Calculated properties

When CoAuSn2 (space group P-3m1, #164) is calculated with DFT-PBEsol, the volume is 19 Å3/atom.
When LuIr (space group P63/mmc, #194) (uniaxial [0001] strain of -1.2%) is calculated with DFT-PBEsol, the volume is 21 Å3/atom. As measured, unstrained LuIr (Pm-3m) has a volume of 18.50 Å³/atom (diffraction).
We ran rMS-RPBEl on Pd2Zn3 (space group P-3m1, #164) and found that its volume is 16 Å3/atom.
When LaFBr2 (space group P63/mmc, #194) is calculated with PBEsol+D3(BJ) (remark: doubtful: it relaxed to a cell whose proportions differ from the given one's by over 8%), the volume is 24 Å3/atom.
When MnNi3Ga2 (space group P-3m1, #164) ((0001) biaxial strain, ε = +1.5%) is calculated with HSEsol (remark: doubtful), the volume is 12 Å3/atom.
When ScCu2Si2 (space group Fmmm) is calculated with DFT-PBEsol, the volume is 14 Å3/atom.
We ran DFT-PBEsol on AlBP2 (space group R3m) and found that its volume is 16 Å3/atom.
When MgB2C2 (space group Pnnm, #58) (P = 10 GPa) is calculated with DFT-PBEsol, the volume is 8 Å3/atom.
We ran Stillinger-Weber (force field) on Hg3Zn5S5Se3 (space group P3m1, #156) ((0001) biaxial strain, ε = +2.4%) and found that its volume is 23 Å3/atom.
When Nb3In (space group Pm-3n, #223) ((110) biaxial strain, ε = +0.5%) is calculated with DFT-r2SCAN, the volume is 19 Å3/atom. As measured, unstrained Nb3In (Pm-3n) has a volume of 18.64 Å³/atom (diffraction).
When V3Mo2 (space group R-3m, #166) is calculated with AM05, the volume is 14 Å3/atom.
We ran DFT-r2SCAN on Be3MgS3Se (space group P3m1, #156) and found that its volume is 17 Å3/atom.
We ran LAK on TiVC2 (space group R-3m, #166) and found that its volume is 10 Å3/atom.
When YHf2B6 (space group P6/mmm, #191) is calculated with PET-OMAD-S (machine-learned potential), the volume is 10 Å3/atom.
We ran DFT-HSE06 on TaO (space group R-3m, #166) (P = 8 GPa) and found that its volume is 11 Å3/atom. In experiments on TaO (Fm-3m) at ambient pressure, the volume is 10.50 Å³/atom (diffraction).
We ran DFT-HSE06 on RbCa3ZnPAs2 (space group Pmm2, #25) and found that its volume is 32 Å3/atom.
When Sc2SnSe5 (space group P-1, #2) is calculated with r2SCAN+D3(BJ), the volume is 26 Å3/atom.
When Hf2S (space group P63/mmc) (-0.75% biaxial strain in the (0001) plane) is calculated with DFT-r2SCAN, the volume is 19 Å3/atom.
When InGaSb2 (space group P3m1, #156) is calculated with DFT-PBEsol, the volume is 32 Å3/atom.
We ran DFT-r2SCAN on Cs2Cd2SSe2 (space group C2/m, #12) and found that its volume is 34 Å3/atom.
When Sr2CaPd3Si6 (space group C2/m) is calculated with DFT-r2SCAN, the volume is 20 Å3/atom.
When Cu3Al (space group P63/mmc, #194) is calculated with DFT-r2SCAN, the volume is 12 Å3/atom.
We ran TM on HfAuZn2 (space group F-43m, #216) and found that its volume is 16 Å3/atom.
When Mg2Cd2Te3S (space group Pm, #6) is calculated with DFT-r2SCAN, the volume is 34 Å3/atom.
We ran DFT-HSE06 on Mg2Pb2SSe3 (space group P3m1, #156) and found that its volume is 31 Å3/atom.
When LiTeF6 (space group Fm-3m, #225) is calculated with DFT-PBEsol, the volume is 16 Å3/atom.
We ran MS-PBEl on HfZrCrMo3 (space group R3m, #160) and found that its volume is 17 Å3/atom.
We ran HSEsol+SOC on BaCu2In (space group R-3m) and found that its volume is 25 Å3/atom.
When Zn2Cd4SeTe5 (space group P3m1, #156) ((0001) biaxial strain, ε = +1.5%) is calculated with Stillinger-Weber (force field), the volume is 32 Å3/atom.
We ran Vashishta (force field) on SiC (space group P3m1, #156) (uniaxial [11-20] strain of +1.5%) and found that its volume is 10 Å3/atom. When unstrained SiC (R3m) is measured, the volume is 10.36 Å³/atom (diffraction).
When Au2InSn7 (space group P1) is calculated with DFT-PBEsol, the volume is 25 Å3/atom.
We ran AM05 on MgGeO3 ilmenite and found that its volume is 10 Å3/atom. Experiment gives it a volume of 9.67 Å³/atom (diffraction).